With MACE-MPA-0 (machine-learned potential), we obtain for Ge-site Al in Ge3N4 [#220] (on 1 of 12 sublattice sites) an energy of substitution of -2.05 eV.

With LDA, we obtain for Ge-site C (site 2 of 3) in Ge3Si5 [#6] (on 1 of 12 sublattice sites) (remark: doubtful: it includes the strain energy of another functional's geometry) an energy of substitution of 1.57 eV.

Calculations on the (100) surface of antiferrodistortive O3SrTi (11.1 Å thick film) with PBE yield a surface energy of 0.87 J/m².

With PBEsol, we obtain for the (11-20) surface of BaSi2 [#191] (4.1 Å thick film) a near-Fermi-level density of states (DOS, window half-width ≈ 0.2 eV) of 0.387 states/eV per atom.

With PBE, we obtain for the (11-20) surface of AsGa2Sb [#156] (6.3 Å thick film) an ionization energy of 5.02 eV.

With LDA, we obtain for Ga2S3 [R-3c] a cell volume per atom of 17.6 Å³ per atom. Experimentally, Ga2S3 (Cc) has a volume of 21.34 Å³/atom (294 K, diffraction).

With r2SCAN, we obtain for the (001) surface of Mo3W4 [#139] (11.0 Å thick film) (remark: doubtful) a near-Fermi-level density of states (DOS, window half-width ≈ 0.2 eV) of 0.844 states/eV per atom.

Calculations on a neutral Mo vacancy (site 1 of 4) in MoSSe [P3m1] (36-atom cell, from the pure elements) with PBE+D3(BJ) yield a ΔEf of 5.75 eV.

Calculations on the (11-20) surface of N2NbTa [#187] (5.9 Å thick film) with r2SCAN (remark: doubtful: it includes the strain energy of another functional's geometry) yield a surface energy of 3.22 J/m².

With r2SCAN, we obtain for the (10-10) surface of wurtzite CdSe [P63mc] (7.6 Å film) an ionization energy of 5.98 eV. In the lab, CdSe (P63mc) shows an ionisation energy of 6.6 eV (photoemission threshold).

Calculations on CoFeNi [#44] with PET-OMat-S (machine-learned potential) yield a cell volume per atom of 10.5 Å³ per atom.

With PET-OMat-S (machine-learned potential), we obtain for the (010) surface of Al6As5P [Cm] (18.1 Å film) a surface energy of 0.71 J/m².

With PBEsol, we obtain for COTi2 [#166] an enthalpy of formation of -1.90 eV atom⁻¹.

With MACE-MPA-0 (machine-learned potential), we obtain for the (110) surface of B2 AlRu [#221] (8.4 Å thick film) a surface energy of 2.28 J/m².

Calculations on a neutral O vacancy (site 4 of 6) in MgO6Zn5 [#156] (36-atom supercell, elemental reference states) with PW91 yield a ΔEf of 4.07 eV.

Calculations on a sheet of Ti2N2FBr with PBEsol (remark: doubtful) yield an ionization energy of 6.43 eV.

With PBEsol, we obtain for the (110) surface of 3C-CSi [#216] (H-terminated 10.8 Å slab) a conduction band minimum below the vacuum level of 3.37 eV.

With GFN1-xTB (tight binding), we obtain for Ga3InN4 [#156] a cell volume per atom of 13.9 Å³ per atom.

With PBE, we obtain for the (100) surface of HfSi2 [#70] (5.1 Å thick film) a work function of 3.66 eV. As measured, HfSi2 (Cmcm) has a work function of 4.51 eV (298 K).

Calculations on a nanosheet of AuHO2 [#31] (thickness of 2 layers) with rVV10 yield a conduction band minimum below the vacuum level of 5.35 eV.

With PBEsol, we obtain for O3Sc2 [#167] a cell volume per atom of 11.5 Å³ per atom. When O3Sc2 (Ia-3) is measured, the volume is 11.92 Å³/atom (diffraction).

With rev-vdW-DF2, we obtain for a sheet of In2AsBi [P4mm] (2 layers) (remark: doubtful) a work function of 4.32 eV.

Calculations on CaO2Pb [#51] with SevenNet-l3i5 (machine-learned potential) yield an enthalpy of formation of -1.90 eV atom⁻¹.

Calculations on the (11-20) surface of SrAl2Si2 [P-3m1] (8.4 Å film) with PBE+D3 (remark: doubtful: it includes the strain energy of another functional's geometry) yield a surface energy of 0.96 J/m².